Calculated properties

According to HSE06, substitutional bromine on the selenium site (4-fold site) in orthorhombic CuSe (1/18 substitution) has a density of states within about 0.4 eV of the Fermi energy of 0.290 states/eV per atom. According to AM05, a (1 1 0) slab of CaZnP (#12) (film thickness 3.7 Å) (remark: doubtful: it includes the strain energy of another functional's geometry) has a surface energy of 1.12 J/m2. According to BEEF-vdW, a neutral cobalt antisite on the gallium site in Y₂Co₂Ga (#127) (vs. pure elements, 30 atoms/cell) (remark: doubtful: it includes the strain energy of another functional's geometry) has a formation energy E_f of 1.48 eV. According to r²SCAN+rVV10, a (1 0 0) slab of KNaLaNbO₅ (#129) (film thickness 8.6 Å) has a valence band maximum below the vacuum level of 4.70 eV. At the LDA level, substitutional calcium on the barium site in rhombohedral BaCN₂ (1/12 substitution) shows a calculated width of the largest electronic gap close to EF of 2.705 eV and a calculated energy gap between occupied and unoccupied states of 2.705 eV. According to r²SCAN, substitutional bismuth on the tellurium site in ordered AgTe₀.₅SSe₀.₅ (#9) (1/8 substitution) has a unit cell dimension a of 6.989 Å, a b of 11.74 Å, a c-axis lattice parameter of 7.839 Å, an average nearest-neighbor distance at the 3-coordinate dopant site of 2.621 Å and a per-atom volume change ΔV/V0 of -1.751 %. At the r²SCAN+SOC level, a (0 0 1) slab of Au₂Al (#62) (film thickness 17.7 Å) shows a density of states within about 0.2 eV of the Fermi energy of 0.282 states/eV per atom. At the GGA-PBEsol level, a (11-20) slab of Hf₂ZnC (#166) (film thickness 8.1 Å) shows a density of states within about 0.2 eV of the Fermi energy of 0.688 states/eV per atom. According to HSE06, a (1 0 0) slab of Rb₃NiO₂ (#136) (film thickness 9.3 Å) has a net spin moment of 0.17 μB per atom. At the SOGGA11 level, a neutral phosphorus antisite on the arsenic site (site 2 of 3) in Ga₄Al₂P₃As₃ (#6) (vs. pure elements, 24 atoms/cell) (remark: doubtful: it includes the strain energy of another functional's geometry) shows a formation energy E_f of -0.26 eV. At the r²SCAN level, Sr₂Cu₃InSn₄ (#115) shows a density of states within about 0.4 eV of the Fermi energy of 0.315 states/eV per atom. According to SevenNet-l3i5+D3(BJ) (machine-learned potential), ordered Cu₂CdSiTe₁.₅S₂.₅ (#6) has a mean atomic volume of 21.7 Å^3/atom. At the GGA-PBEsol level, a neutral copper antisite on the indium site in Pd₉CuIn₂ (#123) (24-atom supercell) shows a density of states within about 0.4 eV of the Fermi energy of 0.901 states/eV per atom. At the r²SCAN level, substitutional magnesium on the lithium site in LiB₆C (#38) (1/8 substitution) shows a unit cell dimension a of 4.707 Å, a b of 8.999 Å, a c-axis lattice parameter of 5.640 Å, an average nearest-neighbor distance at the 12-coordinate dopant site of 2.403 Å and a per-atom volume change ΔV/V0 of 0.509 %. At the r²SCAN level, Ru substituting for Ir in Ba2Ir2BSn2 (C2/m) (1 in 8) shows a density of states within about 0.4 eV of the Fermi energy of 0.378 states/eV per atom. At the r²SCAN+D4 level, CuSO₄ (#11) (remark: not the ground state) shows a mean atomic volume of 12.4 Å^3/atom. In the lab, CuSO4 (Pnma) shows a volume of 11.27 Å³/atom (100 K, diffraction). According to HSE06, a neutral O vacancy (site 4 of 6) in Hf3ZrO8 (Amm2) (24-atom cell) has a maximum atomic displacement in the host lattice of 0.074 Å. At the SevenNet-l3i5 (machine-learned potential) level, Ga₄AlN₂AsP₂ (#6) shows a ΔHf of -0.25 eV per atom. At the LDA level, a (0 0 1) slab of TiTa (#129) (film thickness 6.4 Å) shows a WF of 3.50 eV. At the PET-MAD-S 1.6 (machine-learned potential) level, Tl₂S₂Te (#36) shows a ΔHf of -0.32 eV per atom. At the r²SCAN level, Cd substituting for Zn in LaPd4ZnAl2 (R-3m) (1 in 4) shows an energy of substitution of 0.93 eV. At the HLE17 level, Au substituting for Mg in CaMgS2O8 (P-3m1) (1 in 6) shows a total magnetic moment per cell of 1 μB and a highest spin moment of any atom of 0.491 μB. At the optB86b-vdW level, La₃GeS₂ (#164) shows a density of states within about 0.2 eV of the Fermi energy of 0.466 states/eV per atom. At the HSE06 level, substitutional cadmium on the indium site in LaAgInGa (#216) (x_Cd = 25%) (remark: doubtful) shows a total magnetic moment per cell of 1 μB.